Calculated properties

Q: What does SCAN+rVV10 give for wolframite-type MgWO4 (P2/c) (+1% biaxial strain in the (001) plane)?
A: The theoretical band gap is 3.72 eV.
Experiment gives unstrained MgWO4 (wolframite, monoclinic, P2/c) a band gap of 4.06 eV.

Q: What does M06-2X give for AlB2N3 (P3m1, #156) (uniaxial [11-20] strain of +0.5%)?
A: The theoretical band gap is 7.26 eV.

Q: What does RS-DDH give for Na2ScAsS4 (P2/m, #10) (constrained to the Na2ScSbS4 lattice)?
A: The theoretical band gap is 2.18 eV.

Task: estimate the HSE06 hybrid DFT result for ordered In0.5Al0.5P0.5Sb0.5 (R3m, #160) (-3.6% equibiaxial strain in (0001)).
Answer: theoretical band gap 0.00 eV

Q: What does HSE12s+SOC give for LaPd4Pt (Cmmm, #65)?
A: The theoretical band gap is 0.00 eV.

Q: What does r²SCAN-L give for InSbTe4 (C2/m, #12)?
A: The theoretical band gap is 0.00 eV.

Task: estimate the HSE06 hybrid DFT result for rock-salt chromium monocarbide (+1.6% equibiaxial strain in (110)).
Answer: theoretical band gap 0.00 eV

Q: What does HISS give for IrIn6 (P4/mmm, #123) (under 4 GPa)?
A: The theoretical band gap is 0.00 eV.

Task: estimate the HSE06 hybrid DFT result for B1 calcium selenide.
Answer: theoretical band gap 3.04 eV
As measured, it has a band gap of 3.85 eV.

Task: estimate the HSE06 hybrid DFT result for Ru2AlCu (R-3m, #166).
Answer: theoretical band gap 0.00 eV

Task: estimate the mBJ result for CuGaW2O8 (C2/c).
Answer: theoretical band gap 0.82 eV

Q: What does DFT-LDA give for CdI2-type silicon disulfide (uniaxial [11-20] strain of -0.5%)?
A: The theoretical band gap is 1.18 eV.

Q: What does PBEsol+DMFT give for B2 ruthenium aluminide (Pm-3m, #221) (shear strain of +4.5% between the [001] and [110] directions)?
A: The theoretical band gap is 0.00 eV.
In experiments on unstrained RuAl (Pm-3m), the band gap is 0 eV (metallic, no gap).

Q: What does r2SCAN meta-GGA give for ScSbO3 (R3m) (on the lattice of InSbO3)?
A: The theoretical band gap is 3.96 eV.

Task: estimate the HSE06 hybrid DFT result for beta1-trinickel silicide (uniaxial [110] strain of +1%).
Answer: theoretical band gap 0.00 eV
Measurements on unstrained Ni3Si (Pm-3m) find a band gap of 0 eV (metallic, no gap).

Q: What does PBEsol0 give for Ba2ZrPbO6 (Fm-3m, #225) (uniaxial [111] strain of -0.5%)?
A: The theoretical band gap is 4.57 eV.